ThMo2Ge2C in P4/mmm by r²SCAN => shear modulus 98 GPa, Young's modulus (Y) 250 GPa
RhPd₂ in #164 by r²SCAN => theoretical density 11.90 g/cm3, decomposition energy ΔEd (compound minus competing phases) 57 meV/atom, cohesive energy of the solid 4.49 eV per atom, electronic density of states at the Fermi level N(EF) 1.18 per eV per atom
CsPt in #194 by r²SCAN => E_form -0.09 eV per atom
KAuO in #139 by r²SCAN => shear modulus 16 GPa, Young's modulus (Y) 41 GPa
MnPt2Al4 in P4/mmm by r²SCAN => bulk modulus 150 GPa
LuSiB in #187, (11-22) surface by r²SCAN => E_surf 1.58 J/m2
Mo₂Ga₂C in #194, (0001) surface by BEEF-vdW, on RPBE's structures => BEEF-vdW hydrogen adsorption energy E_ads -0.39 eV, BEEF-vdW nitrogen adsorption energy E_ads -0.27 eV, ΔE_H* − ΔE_N* from BEEF-vdW -0.12 eV
Ca4MnO5 in C2/m by r²SCAN+U => largest site-resolved magnetic moment 4.35 μB, μ0M 0.00 T, E(lowest non-FM order) − E(FM) -2 meV per magnetic atom
Ca3PbSe4 in Pmmm by r²SCAN (remark: no self-trapped carrier was found) => hole self-trapping energy 0.00 eV
CaWO4 in P2/c by r²SCAN => E_form -2.85 eV per atom [expt.: CaWO4 (I41/a): formation enthalpy = -1645.2 kJ/mol (single crystal, 298 K)]
PbGa₈Si₇O₂₈ in #1 by r²SCAN => V/N 11.4 A^3/atom
Sc₃₀Ta₆N₃₅S in #8, no spin by r²SCAN => calculated bandgap 0.00 eV
CsSmZnTe3 in Cmcm by the study of doping limits (r²SCAN, against HSE06's band edges) => CBM energy minus n-type Fermi-level pinning energy 0.30 eV, p-type dopability limit above the valence band edge -0.45 eV
PdCuZn3 in Pnma by r²SCAN => bulk modulus 136 GPa
rock-salt barium telluride in #225 by r²SCAN => V/N 44.1 A^3/atom [expt.: volume = 42.62 Å³/atom (diffraction)]
Y24Al7RuO48 in Cm by r²SCAN => V/N 13.1 A^3/atom
Rh₃Pd₂ in #166, (0001) surface by RPBE => E_surf 1.01 J/m2
Dy₃Al in #194 by r²SCAN => theoretical density 8.11 g/cm3, decomposition energy ΔEd (compound minus competing phases) 11 meV/atom, electronic density of states at the Fermi level N(EF) 0.94 per eV per atom
zinc-blende InAs in F-43m, interstitial N by the study of a defect (r²SCAN+rVV10, against HSE06's band edges) => ΔEf of the defect at midgap under optimal growth conditions for its formation 3.86 eV, energy to form the interstitial from its elemental reservoir at a mid-gap Fermi level 2.83 eV
Fe₁₃Co₃ in #123 by r²SCAN => net magnetization 2.48 μB/atom
Fe₈O₉ in #2, (010) surface by r²SCAN+U => E_ads(H₂O) on a metal or metalloid ion -1.17 eV, E_ads(CO) on a metal or metalloid ion -0.53 eV, relative energy of adsorption ΔEad(CO) − ΔEad(H₂O) at a surface metal or metalloid ion 0.64 eV
SmBi₂O₄Br in #123 by HSE06 (remark: 4f levels left out) => calculated bandgap 2.15 eV
CaB₂C₄ in #38 by r²SCAN+rVV10 => V/N 11.3 A^3/atom
Ba₃OsN₃ in #176 by r²SCAN+rVV10 => theoretical density 6.67 g/cm3, decomposition energy ΔEd (compound minus competing phases) -105 meV/atom, cohesive energy of the solid 4.96 eV per atom